According to rigid-ion Morse (force field), ordered Mg0.5Zn0.5O (P3m1) has a volume of 11.8 Å^3/atom. At the rVV10 level, PtNb2Te6 (C2/m) shows a volume of 28.3 Å^3/atom. According to r²SCAN, Al2C (P63/mmc) has a volume of 13.1 Å^3/atom. According to MACE-MPA-0 (machine-learned potential), CoCuSn3 (P63mc) has a volume of 19.9 Å^3/atom. At the PET-OMat-S (machine-learned potential) level, Mg2Cd3S4Te (R3m) shows a volume of 27.0 Å^3/atom. According to PBEsol, Ca2Pd2Al4SiGe (Amm2) has a volume of 18.5 Å^3/atom. According to GFN1-xTB (tight binding), ordered ZrSe0.25S1.75 (R3m) has a volume of 24.8 Å^3/atom. According to PET-MAD-S 1.6 (machine-learned potential), LiNi2Si (Fm-3m) has a volume of 10.3 Å^3/atom. According to PET-OMAD-S (machine-learned potential), Hf6GaBi2 (P-62m) has a volume of 21.5 Å^3/atom. According to r²SCAN, Y2Cu2Ga (Cmmm) has a volume of 19.9 Å^3/atom. According to HSE06+D3, BiSb2GaTe6 (Cm) has a volume of 32.7 Å^3/atom. At the r²SCAN level, CoNiCu3 (I4mm) shows a volume of 11.1 Å^3/atom. At the r²SCAN level, V6BC3 (C2/m) shows a volume of 9.9 Å^3/atom. At the r²SCAN level, ZrTiCo2Ge2 (Cm) shows a volume of 14.7 Å^3/atom. According to r2SCAN+D3(BJ)-ATM, Y2BiPS2 (P-4m2) has a volume of 22.0 Å^3/atom. According to r²SCAN, ordered Hf0.5Zr2.5Cu5 (I4/mmm) has a volume of 15.7 Å^3/atom. According to PET-OMAD-S (machine-learned potential), TiOsRuSi (F-43m) has a volume of 13.2 Å^3/atom. According to r²SCAN, Ti2W2CoPt3Si8 (C2/m) has a volume of 14.3 Å^3/atom. According to PBEsol, Ni2H (P-3m1) has a volume of 7.6 Å^3/atom. At the PET-MAD-S 1.6 (machine-learned potential) level, Sr2SH2 (P-3m1) shows a volume of 21.0 Å^3/atom. According to HSE06, PtCd3Ag (Cm) has a volume of 18.6 Å^3/atom. According to r2SCAN+rVV10, tin monoselenide (P21/m) has a volume of 26.5 Å^3/atom. Experiment gives SnSe (Fm-3m) a volume of 27.27 Å³/atom (diffraction). According to r²SCAN, Cs2AuP (Cmcm) has a volume of 35.3 Å^3/atom. At the LDA level, Ti6Al2PN (C2/m) shows a volume of 14.5 Å^3/atom.